At the DFT-r2SCAN level, Ta4VMn5 (P4/mmm) (+1% biaxial strain in the (001) plane) shows an a-axis lattice constant of 3.042 angstrom, a lattice parameter c of 14.97 angstrom, a density of 12.58 g/cm^3, a ⟨d_NN⟩ of 2.613 angstrom, a minimum first-shell distance around Ta of 2.634 angstrom and a d_max from Ta to its first coordination shell of 3.044 angstrom.

At the DFT-r2SCAN level, Al4PAsSb2 (I-42m, no. 121) shows an a-axis lattice constant of 5.881 angstrom, a lattice parameter c of 23.45 angstrom, a density of 3.747 g/cm^3 and a ⟨d_NN⟩ of 2.503 angstrom.

According to DFT-r2SCAN, MnFeNi4Ga2 (P4/mmm) (+2% uniaxial strain along [001]) has an a-axis lattice constant of 3.775 angstrom, a lattice parameter c of 6.650 angstrom, a density of 8.499 g/cm^3, a ⟨d_NN⟩ of 2.502 angstrom, a minimum first-shell distance around Mn of 2.542 angstrom and a d_max from Mn to its first coordination shell of 2.669 angstrom.

At the r2SCAN+rVV10 level, PtSnNbS6 (P3m1, no. 156) (at 1 GPa) shows an a-axis lattice constant of 3.523 angstrom, a lattice parameter c of 16.74 angstrom, a density of 5.529 g/cm^3, a ⟨d_NN⟩ of 2.472 angstrom, a minimum first-shell distance around S of 2.381 angstrom and a d_max from S to its first coordination shell of 2.533 angstrom.

According to DFT-r2SCAN, GeSb2Se2Te2 (R-3m, no. 166) (at 0.5 GPa) has an a-axis lattice constant of 4.142 angstrom, a lattice parameter c of 37.59 angstrom, a density of 6.505 g/cm^3, a ⟨d_NN⟩ of 2.889 angstrom, a minimum first-shell distance around Se of 2.879 angstrom and a d_max from Se to its first coordination shell of 3.167 angstrom.

At the DFT-PBEsol level, AlCo2Nd2 (Immm, no. 71) (at 5 GPa) shows an a-axis lattice constant of 4.120 angstrom, a unit cell dimension b of 5.347 angstrom, a lattice parameter c of 7.736 angstrom, a density of 8.445 g/cm^3 and a ⟨d_NN⟩ of 2.561 angstrom.

At the DFT-r2SCAN level, In2Ca3Ge4 (C2/m, no. 12) shows an a-axis lattice constant of 12.49 angstrom, a unit cell dimension b of 4.184 angstrom, a lattice parameter c of 9.077 angstrom, a density of 4.850 g/cm^3, a ⟨d_NN⟩ of 2.778 angstrom and a lattice angle β of the conventional cell of 112.5 degrees.

According to DFT-HSE06, Ca3SnF2 (Cmcm) (at 2 GPa) has an a-axis lattice constant of 8.898 angstrom, a unit cell dimension b of 11.45 angstrom, a lattice parameter c of 5.233 angstrom, a density of 3.450 g/cm^3, a ⟨d_NN⟩ of 2.439 angstrom and a minimum first-shell distance around Sn of 3.293 angstrom.

According to DFT-r2SCAN, SrRh4P3 (P4/mmm) has an a-axis lattice constant of 3.920 angstrom, a lattice parameter c of 8.668 angstrom, a density of 7.381 g/cm^3, a ⟨d_NN⟩ of 2.444 angstrom, a minimum first-shell distance around P of 2.316 angstrom and a d_max from P to its first coordination shell of 2.416 angstrom.

At the DFT-r2SCAN level, La4CoBi2 (I4/mmm) shows an a-axis lattice constant of 4.997 angstrom, a lattice parameter c of 18.04 angstrom, a density of 7.611 g/cm^3, a ⟨d_NN⟩ of 2.909 angstrom and a shortest Bi–X distance (X any atom) of 3.378 angstrom.

At the DFT-PBEsol level, PdLa4O7 (C2/m, no. 12) shows an a-axis lattice constant of 13.29 angstrom, a unit cell dimension b of 4.028 angstrom, a lattice parameter c of 9.231 angstrom, a density of 7.128 g/cm^3, a ⟨d_NN⟩ of 2.218 angstrom and a lattice angle β of the conventional cell of 133.1 degrees. In experiments on it, a = 13.469, b = 4.026, c = 9.448 Å (diffraction, on the paper's own axes).

According to DFT-r2SCAN, Ni4Ti3Ge4 (Immm, no. 71) (+0.5% biaxial strain in the (001) plane) has an a-axis lattice constant of 3.797 angstrom, a unit cell dimension b of 6.466 angstrom, a lattice parameter c of 12.36 angstrom, a density of 7.320 g/cm^3, a ⟨d_NN⟩ of 2.422 angstrom and a minimum first-shell distance around Ti of 2.637 angstrom.

According to DFT-PBEsol, V4Pd4AgAu3 (C2) (+1% biaxial strain in the (001) plane) (remark: doubtful) has an a-axis lattice constant of 9.217 angstrom, a unit cell dimension b of 8.323 angstrom, a lattice parameter c of 4.714 angstrom, a density of 12.44 g/cm^3, a ⟨d_NN⟩ of 2.699 angstrom and a minimum first-shell distance around V of 2.692 angstrom.

At the DFT-r2SCAN level, In4GaAsSb4 (R3m, no. 160) (+1.5% uniaxial strain along [0001]) shows an a-axis lattice constant of 4.510 angstrom, a lattice parameter c of 56.29 angstrom, a density of 5.482 g/cm^3, a ⟨d_NN⟩ of 2.755 angstrom, a minimum first-shell distance around In of 2.667 angstrom and a d_max from In to its first coordination shell of 2.850 angstrom.

According to DFT-r2SCAN, Cu3AgCo (R3m, no. 160) (-3% biaxial strain in the (0001) plane) has an a-axis lattice constant of 2.537 angstrom, a lattice parameter c of 32.84 angstrom, a density of 9.724 g/cm^3, a ⟨d_NN⟩ of 2.533 angstrom, a minimum first-shell distance around Co of 2.535 angstrom and a d_max from Co to its first coordination shell of 2.546 angstrom.

At the DFT-PBEsol level, ZnNiCoO4 (Imma, no. 74) shows an a-axis lattice constant of 5.662 angstrom, a unit cell dimension b of 5.692 angstrom, a lattice parameter c of 8.262 angstrom, a density of 6.162 g/cm^3, a ⟨d_NN⟩ of 1.899 angstrom and a minimum first-shell distance around Ni of 1.914 angstrom.

At the DFT-PBEsol level, PtCo2FeN (P4/mmm, no. 123) (at 9 GPa) shows an a-axis lattice constant of 3.701 angstrom, a lattice parameter c of 3.774 angstrom, a density of 12.30 g/cm^3, a ⟨d_NN⟩ of 2.011 angstrom, a minimum first-shell distance around Co of 1.850 angstrom and a d_max from Co to its first coordination shell of 1.850 angstrom.

At the DFT-r2SCAN level, AlGa3PSb3 (R3m, no. 160) (+1% biaxial strain in the (0001) plane) shows an a-axis lattice constant of 4.278 angstrom, a lattice parameter c of 41.21 angstrom, a density of 4.822 g/cm^3, a ⟨d_NN⟩ of 2.557 angstrom, a minimum first-shell distance around Al of 2.364 angstrom and a d_max from Al to its first coordination shell of 2.643 angstrom.

At the DFT-r2SCAN level, W3Mo4 (Fmm2) shows an a-axis lattice constant of 3.162 angstrom, a unit cell dimension b of 4.477 angstrom, a lattice parameter c of 31.29 angstrom, a density of 14.03 g/cm^3, a ⟨d_NN⟩ of 2.735 angstrom and a minimum first-shell distance around W of 2.737 angstrom.

At the DFT-PBEsol level, Gadox (gadolinium oxysulfide) (+0.75% biaxial strain in the (11-20) plane) shows an a-axis lattice constant of 3.836 angstrom, a lattice parameter c of 6.645 angstrom, a density of 7.476 g/cm^3, a ⟨d_NN⟩ of 2.404 angstrom, a minimum first-shell distance around Gd of 2.283 angstrom and a d_max from Gd to its first coordination shell of 2.313 angstrom. In experiments on unstrained Gd2O2S (La2O3 type, P-3m1), a = 3.85, c = 6.668 Å. In experiments on unstrained Gd2O2S (P-3m1), the density is 7.3 g/cm³ (Tb-activated phosphor).

At the DFT-HSE06 level, Cd8SeS3Te4 (Pm) (at 2 GPa) shows an a-axis lattice constant of 7.555 angstrom, a unit cell dimension b of 4.361 angstrom, a lattice parameter c of 14.52 angstrom, a density of 5.585 g/cm^3, a ⟨d_NN⟩ of 2.628 angstrom and a minimum first-shell distance around S of 2.514 angstrom.

According to DFT-PBEsol, Bi2PtPdO8 (P2/m, no. 10) has an a-axis lattice constant of 4.765 angstrom, a unit cell dimension b of 6.669 angstrom, a lattice parameter c of 4.844 angstrom, a density of 9.143 g/cm^3, a ⟨d_NN⟩ of 2.027 angstrom and a lattice angle β of the conventional cell of 90.63 degrees.

At the DFT-r2SCAN level, AlNi4Y2Si3 (P-4m2, no. 115) (-1.6% biaxial strain in the (001) plane) shows an a-axis lattice constant of 3.885 angstrom, a lattice parameter c of 9.768 angstrom, a density of 5.899 g/cm^3, a ⟨d_NN⟩ of 2.446 angstrom, a minimum first-shell distance around Ni of 2.296 angstrom and a d_max from Ni to its first coordination shell of 2.363 angstrom.

According to DFT-HSE06, SiO2 (P1) (+1% uniaxial strain along [100]) has an a-axis lattice constant of 4.974 angstrom, a unit cell dimension b of 7.080 angstrom, a lattice parameter c of 7.081 angstrom, a density of 1.930 g/cm^3, a ⟨d_NN⟩ of 1.612 angstrom and a minimum first-shell distance around Si of 1.600 angstrom. In experiments on unstrained SiO2 (α-tridymite, triclinic (pseudo-orthorhombic), P1), the density is 2.281 g/cm³.

According to DFT-r2SCAN, Cu3Au5 (I4mm, no. 107) has an a-axis lattice constant of 4.008 angstrom, a lattice parameter c of 15.30 angstrom, a density of 15.88 g/cm^3, a ⟨d_NN⟩ of 2.675 angstrom, a minimum first-shell distance around Cu of 2.595 angstrom and a d_max from Cu to its first coordination shell of 2.835 angstrom.

At the DFT-r2SCAN level, Al3Ga2Sc3N8 (Cmm2, no. 35) shows an a-axis lattice constant of 6.481 angstrom, a unit cell dimension b of 6.490 angstrom, a lattice parameter c of 9.232 angstrom, a density of 3.997 g/cm^3 and a ⟨d_NN⟩ of 1.959 angstrom.

At the r2SCAN+rVV10 level, AlGa5N5As (P3m1) (at 6 GPa) shows an a-axis lattice constant of 3.243 angstrom, a lattice parameter c of 16.30 angstrom, a density of 5.824 g/cm^3, a ⟨d_NN⟩ of 1.955 angstrom, a minimum first-shell distance around Al of 1.852 angstrom and a d_max from Al to its first coordination shell of 1.852 angstrom.

At the DFT-r2SCAN level, V5Ba5O14 (P-3m1, no. 164) shows an a-axis lattice constant of 5.772 angstrom, a lattice parameter c of 12.04 angstrom, a density of 5.570 g/cm^3, a ⟨d_NN⟩ of 2.037 angstrom, a minimum first-shell distance around O of 1.701 angstrom and a d_max from O to its first coordination shell of 2.006 angstrom. In experiments on it, a = 5.78, c = 11.897 Å (powder, Guinier XRD).

According to rVV10, TaHfS2Se2 (P-3m1, no. 164) has an a-axis lattice constant of 3.600 angstrom, a lattice parameter c of 12.15 angstrom, a density of 7.082 g/cm^3 and a ⟨d_NN⟩ of 2.601 angstrom.

According to DFT-PBEsol, B2 plutonium monotelluride has an a-axis lattice constant of 3.715 angstrom, a density of 12.04 g/cm^3 and a ⟨d_NN⟩ of 3.218 angstrom. When PuTe (NaCl type, Fm-3m) is measured, the density is 10.33 g/cm³ (X-ray density).

According to DFT-r2SCAN, Y5Cu4Ga (P4/mmm) (+1.2% uniaxial strain along [001]) has an a-axis lattice constant of 3.472 angstrom, a lattice parameter c of 17.67 angstrom, a density of 5.991 g/cm^3, a ⟨d_NN⟩ of 3.015 angstrom, a minimum first-shell distance around Cu of 3.002 angstrom and a d_max from Cu to its first coordination shell of 3.019 angstrom.

At the DFT-r2SCAN level, Ga2PSb (P3m1) shows an a-axis lattice constant of 4.086 angstrom, a lattice parameter c of 27.01 angstrom, a density of 4.969 g/cm^3 and a ⟨d_NN⟩ of 2.451 angstrom.